DFT results

With r2SCAN+rVV10, we obtain for NH4NaI2 [P-42m] (remark: without LO-TO splitting) a highest optical phonon frequency at Γ of 3251 cm^-1. With r2SCAN, we obtain for YBiWO6 [C2] (remark: without LO-TO splitting) a highest optical phonon frequency at Γ of 891 cm^-1. With r2SCAN, we obtain for Sr2YVO6 [P21/c] (remark: without LO-TO splitting) a highest optical phonon frequency at Γ of 780 cm^-1. Calculations on rubidium tantalate [Amm2] with r2SCAN (remark: without LO-TO splitting) yield a highest optical phonon frequency at Γ of 538 cm^-1. Calculations on Be2Al2S5 [C2] with r2SCAN (remark: without LO-TO splitting) yield a highest optical phonon frequency at Γ of 589 cm^-1. With r2SCAN+rVV10, we obtain for CrP2H [R-3m] (remark: without LO-TO splitting) a highest optical phonon frequency at Γ of 2343 cm^-1. Calculations on RuOsGe3 [P-4c2] with r2SCAN+rVV10 (remark: without LO-TO splitting) yield a highest optical phonon frequency at Γ of 327 cm^-1. Calculations on half-Heusler VRuSb [F-43m] with r2SCAN (remark: without LO-TO splitting) yield a highest optical phonon frequency at Γ of 239 cm^-1. When AgSCN (C2/c) is measured, the highest zone-centre phonon is 2150 cm⁻¹ (powder, Raman). With r2SCAN, we obtain for monoclinic silver thiocyanate (remark: without LO-TO splitting) a highest optical phonon frequency at Γ of 2183 cm^-1. Calculations on FrLaO2 [I-42d] with HSE06 (remark: without LO-TO splitting) yield a highest optical phonon frequency at Γ of 616 cm^-1. Calculations on Na5Si(PO4)3 [R32] with PBEsol (remark: without LO-TO splitting) yield a highest optical phonon frequency at Γ of 1146 cm^-1. With HSE06, we obtain for Ba2MgB2S6 [R-3m] (remark: without LO-TO splitting) a highest optical phonon frequency at Γ of 858 cm^-1.